First-principles data

Task: estimate the PET-MAD-S 1.6 (machine-learned potential) result for TiNb3CN3 (space group R3m, rhombohedral) (biaxially strained by -3% in the (10-10) plane).
Answer: average volume per atom 10.4 Å3/atom

Task: estimate the rev-vdW-DF2 result for ZrSn3Te8 (space group Cm, monoclinic).
Answer: average volume per atom 31.6 Å3/atom

Task: estimate the SevenNet-l3i5 (machine-learned potential) result for Sc2CoCGe (space group C2/m) (remark: doubtful: it relaxed to a cell whose proportions differ from the given one's by over 8%).
Answer: average volume per atom 14.3 Å3/atom

Task: estimate the PBEsol result for ordered HgSe0.6Te0.4 (space group Imm2, orthorhombic) (at p = 4 GPa).
Answer: average volume per atom 28.9 Å3/atom

Task: estimate the PET-OMAD-S (machine-learned potential) result for V2Ta3Nb2C7 (space group R3m, rhombohedral).
Answer: average volume per atom 10.4 Å3/atom

Task: estimate the LDA result for Mg3Y3PtCu2 (space group P-62m, hexagonal).
Answer: average volume per atom 20.0 Å3/atom

Q: What does r2SCAN+rVV10 give for NiAu5Ag2 (space group I4/mmm)?
A: The average volume per atom is 16.3 Å3/atom.

Task: estimate the PET-MAD-S 1.6+D3(BJ) (machine-learned potential) result for YLuCl2Br4 (space group C2, monoclinic) (biaxially strained by -0.75% in the (001) plane).
Answer: average volume per atom 32.6 Å3/atom

Task: estimate the PET-OMat-S (machine-learned potential) result for Sr3Mg2P4 (space group C2/m, monoclinic) (biaxially strained by -1% in the (100) plane).
Answer: average volume per atom 24.3 Å3/atom

Q: What does r²SCAN give for ordered GeS0.375Se0.5Te0.125 (space group P4/mmm, tetragonal)?
A: The average volume per atom is 21.9 Å3/atom.

Q: What does PBEsol give for CoNi5Cu4 (space group P4/mmm, tetragonal) (uniaxial strain ε = -1.6% along [100])?
A: The average volume per atom is 10.6 Å3/atom.

Task: estimate the PBEsol result for Ba2AlNbO6 (space group Fm-3m, cubic).
Answer: average volume per atom 12.5 Å3/atom

Task: estimate the rVV10 result for C6Br6 (space group P21/c, monoclinic) (biaxially strained by -1.5% in the (100) plane).
Answer: average volume per atom 20.2 Å3/atom

Task: estimate the LDA result for IrPtNi2Al4 (space group R-3m, rhombohedral).
Answer: average volume per atom 12.6 Å3/atom

Q: What does PET-OMat-S (machine-learned potential) give for Mn3Fe2Ni2 (space group Imm2, orthorhombic) (at p = 15 GPa)?
A: The average volume per atom is 10.0 Å3/atom.

Q: What does SevenNet-0 (machine-learned potential) give for Ag2FeCuP2O8 (space group P-4) (+1.5% uniaxial strain along [001]) (remark: doubtful: it relaxed to a cell whose proportions differ from the given one's by over 8%)?
A: The average volume per atom is 14.6 Å3/atom.

Q: What does r²SCAN give for Nb4Cu3 (space group P6/mmm, hexagonal)?
A: The average volume per atom is 15.2 Å3/atom.

Q: What does HSE06+D3 give for SrBi2O4 (space group R-3m, rhombohedral)?
A: The average volume per atom is 19.5 Å3/atom.

Task: estimate the PET-OMat-S+D3(BJ) (machine-learned potential) result for AgNiI4 (space group C2, monoclinic) (remark: doubtful).
Answer: average volume per atom 33.4 Å3/atom

Q: What does vdW-DF-C09 give for HgHfN2 (space group P3m1, trigonal)?
A: The average volume per atom is 13.9 Å3/atom.

As measured, unstrained IrSn (P63/mmc) has a volume of 19.05 Å³/atom (diffraction).
Task: estimate the LDA result for NiAs-type IrSn (biaxially strained by +0.75% in the (11-20) plane).
Answer: average volume per atom 19.1 Å3/atom

Task: estimate the r²SCAN result for Hf3Zr2N4 (space group C2/m) (+1.2% biaxial strain in the (001) plane).
Answer: average volume per atom 13.2 Å3/atom

Task: estimate the PBEsol result for La2HfRh4Ge3 (space group P-4m2) (+2% biaxial strain in the (100) plane).
Answer: average volume per atom 19.0 Å3/atom

Q: What does PBEsol give for Mn4PAs3 (space group Pm) (+3.6% uniaxial strain along [001])?
A: The average volume per atom is 13.2 Å3/atom.

Q: What does SevenNet-l3i5 (machine-learned potential) give for TlGaF6 (space group R-3, rhombohedral)?
A: The average volume per atom is 14.8 Å3/atom.

Task: estimate the PBEsol result for Cd4PbTe5 (space group R-3m, rhombohedral).
Answer: average volume per atom 28.1 Å3/atom

Q: What does PBEsol give for BaAuF5 (space group P-1, triclinic)?
A: The average volume per atom is 19.5 Å3/atom.

Q: What does PET-MAD-S 1.6 (machine-learned potential) give for Sr4Zr3O10 (space group I4/mmm, tetragonal) (uniaxial strain ε = -1% along [110])?
A: The average volume per atom is 14.7 Å3/atom.

Q: What does PET-OMAD-S (machine-learned potential) give for ordered KCuS0.5Te0.5 (space group Amm2, orthorhombic)?
A: The average volume per atom is 30.5 Å3/atom.

Task: estimate the r²SCAN result for ordered In0.75Ga0.25Te (space group Pmmm, orthorhombic).
Answer: average volume per atom 29.2 Å3/atom

Q: What does GFN1-xTB (tight binding) give for spinel ZnGa2O4 (space group Fd-3m) (-0.8% uniaxial strain along [001])?
A: The average volume per atom is 11.7 Å3/atom.

Task: estimate the HSE06 result for Nb2VW3 (space group P4/mmm, tetragonal).
Answer: average volume per atom 15.9 Å3/atom